As measured, Br1 O1 Ti1 (Pmmn) has a band gap of 1.65 eV (bulk). When Br1 O1 Ti1 (Pmmn) is calculated with HSEsol, the theoretical minimum direct band gap is 2.09 eV.
When K2WO4 (C2/m) is calculated with PBE, the theoretical minimum direct band gap is 4.70 eV.
In experiments on Cs1 O6 Sc1 Se2 (Pnma), the optical gap is 5.2 eV (298 K, UV-vis diffuse reflectance). When Cs1 O6 Sc1 Se2 (Pnma) (r2SCAN-optimized structure) is calculated with CAM-B3LYP, the theoretical minimum direct band gap is 9.09 eV.
In the lab, Mg2Ge (Fm-3m) shows a smallest direct gap of 1.64 eV (antifluorite, E0 transition at k = 0, tentative assignment, electroreflectance). We ran QSGW on cubic Mg2Ge (r2SCAN-optimized structure) and found that its theoretical minimum direct band gap is 1.97 eV.
We ran an optimally tuned hybrid with spin-orbit coupling on Ba5 O15 Ta4 (P-3m1) (r2SCAN-optimized structure) and found that its theoretical minimum direct band gap is 5.12 eV.
We ran r2SCAN+D4 on B2 Bi2 O7 Zn1 (Pba2) and found that its theoretical minimum direct band gap is 3.16 eV.
When K3Nb2AsSe11 (Cc) (on the r2SCAN+rVV10 structure) is calculated with HSE06 with spin-orbit coupling, the theoretical minimum direct band gap is 1.96 eV.
We ran r2SCAN0 on C1 Cs2 O3 (P2_1/c) and found that its theoretical minimum direct band gap is 6.13 eV.
As measured, Te (P3121) has a band gap of 0.33 eV (hexagonal). When t-Te (based on the r²SCAN-rVV10 crystal structure) is calculated with G0W0@r2SCAN, the theoretical minimum direct band gap is 0.59 eV.
When spinel MnCr2S4 (Fd-3m) is calculated with RPBE, the theoretical minimum direct band gap is 0.89 eV.
When Cd1 Cs1 Se3 Sm1 (Cmcm) is measured, the band gap is 2.47 eV (single crystal, (010) face). When Cd1 Cs1 Se3 Sm1 (Cmcm) (based on the r²SCAN-rVV10 crystal structure) is calculated with DD-RSH-CAM (remark: 4f levels left out), the theoretical minimum direct band gap is 3.71 eV.
When BaFe2Se3 (Pnma) is measured, the band gap is 0.25 eV (single crystal, 300 K, optical conductivity onset from reflectivity). When BaFe2Se3 (Pnma) is calculated with r2SCANh, the theoretical minimum direct band gap is 1.91 eV.
When ferroelectric Sn2P2S6 is calculated with r2SCAN, corrected for spin-orbit coupling, the theoretical minimum direct band gap is 2.42 eV.
In the lab, CaF2 (Fm-3m) shows a smallest direct gap of 11.7 eV (fluorite, single crystal, Γ15-Γ1 interband transition, above exciton peak, reflection spectra). When CaF2 (Fm-3m) is calculated with r2SCANh, the theoretical minimum direct band gap is 9.34 eV.
We ran B3LYP on Cs2SnI6 (Fm-3m) (on the r2SCAN+rVV10 structure) and found that its theoretical minimum direct band gap is 1.08 eV.
When CaB4O7 (P21/c) is calculated with r2SCAN0, the theoretical minimum direct band gap is 8.73 eV.